First-principles data

formula; symmetry; system; theory; remark; result; experiment
CrNiBr6; -; sheet; DFT (PBEsol); -; "average nearest-neighbor distance 2.435 Å; vertical distance between the top and bottom atoms 2.801 Å; cell parameter a 6.218 Å; average distance from the Ni site to its 6 nearest neighbors 2.431 Å"; -
Fe₃PtB₂; Fmm2; -; PET-OMat-S (machine-learned potential); -; cell volume per atom 10.0 Å^3/atom; -
AlGaSb₂; P4̄m2; -; revPBE+D3(BJ); -; theoretical direct band gap 0.429 eV; -
Y₃NiAlS₇; P6₃; -1% biaxial strain in the (0001) plane; DFT (PBE); not the ground state; "cell parameter a 9.475 Å; mass density 3.987 g/cm^3; average nearest-neighbor distance 2.425 Å"; -
MgTe; F-43m; -; r2SCAN meta-GGA; -; harmonic mean of the directional hole effective masses 0.465 m₀; -
MgHg4O5; R3m; -; DFT (PBE); -; ΔHf -0.61 eV atom⁻¹; -
palladium monosulfide (PdS); P4₂/mmc; -; r2SCAN meta-GGA; without LO-TO splitting; top zone-centre optical mode 410 1/cm; PdS (tetragonal PdS, P42/m): highest zone-centre phonon = 400.1 cm⁻¹ (ceramic, 10 K, Raman scattering)
lutetium orthoniobate (LuNbO₄); P4̄m2; -; DFT (PBEsol); doubtful; electron band mass 0.58 m₀; -
half-Heusler MgPtSb; -; -; SevenNet-0 (machine-learned potential); -; ΔHf -0.71 eV atom⁻¹; -
Ca₂MnGeO₅; Cm; -; r2SCAN meta-GGA; -; largest local spin magnetic moment μ_spin 4.530 μ_B; -
Pd₃NiSi₈; Cmmm; -; SevenNet-l3i5 (machine-learned potential); -; lowest ω_opt(Γ) (< 0 if imaginary) 39.07 1/cm; -
KTlI₂; P3̄m1; -; PW91; -; theoretical band gap Eg 2.90 eV; -
1T-hafnium(IV) sulfide; P3̄m1; -; PBE+D3(BJ); -; cell volume per atom 21.6 Å^3/atom; -
Nb6AlSiC4; P-6m2; -; PET-MAD-S 1.6 (machine-learned potential); without LO-TO splitting; top zone-centre optical mode 580 1/cm; -
In₄NPAs₂; P1; Cm order with 54% unlike pairs; AM05; doubtful: so small a gap may close between the k-points; theoretical band gap Eg 0.04 eV; -
BiRuLa2O6; R3; at 7.5 GPa; DFT (PBE); -; net spin moment 0.10 Bohr magnetons per atom; -
SrBaTi₂O₆; Amm2; -; r2SCAN meta-GGA; doubtful; harmonic mean of the directional hole effective masses 1.237 m₀; -
Mn₂CrCSi; I4/mcm; -; DFT (PBE); -; net spin moment 0.30 Bohr magnetons per atom; -
CuAu-I ordered InGaAs₂; P4̄m2; -; r2SCAN meta-GGA; -; cell volume per atom 25.5 Å^3/atom; -
Zn₂SeTe; C2/m; -; rev-vdW-DF2; -; electronic DOS in a window of about ±0.2 eV centered on the Fermi energy 0.276 states/eV per atom; -
Ca₆O₄SeS; P3̄m1; -; SevenNet-0 (machine-learned potential); -; single-crystal elastic constant C44 51.11 GPa; -
LaGaTe₂H₂; Pmm2; on the lattice of YGaTe2H2; DFT (PBEsol); -; "average nearest-neighbor distance 2.320 Å; average distance from the La site to its 2 nearest neighbors 2.138 Å"; -
NbW₂CN₂; Cm; -0.75% biaxial strain in the (001) plane; rev-vdW-DF2; -; cell volume per atom 10.4 Å^3/atom; -
NbMo₃C₂N₂; P3m1; +1.2% biaxial strain in the (0001) plane; DFT (PBE); -; theoretical band gap Eg 0.00 eV; -